DFT results

formula & space group & case & method & average volume per atom [Å^3/atom] & measured \\
\hline
B1 InN & - & - & DFT-PBEsol & 12.5 & InN (P63mc): volume = 15.39 Å³/atom (diffraction) \\
ilmenite CdSnO3 & R-3 & +2% uniaxial strain along [11-20] & PET-OMAD-S+D3(BJ) (machine-learned potential) & 12.8 & - \\
orthorhombic MgY$_{2}$O$_{4}$ & Cmce & - & SevenNet-0+D3(BJ) (machine-learned potential) & 12.4 & - \\
tetragonal UAsSe & P4/nmm & - & AM05 & 20.7 & volume = 22.11 Å³/atom (diffraction) \\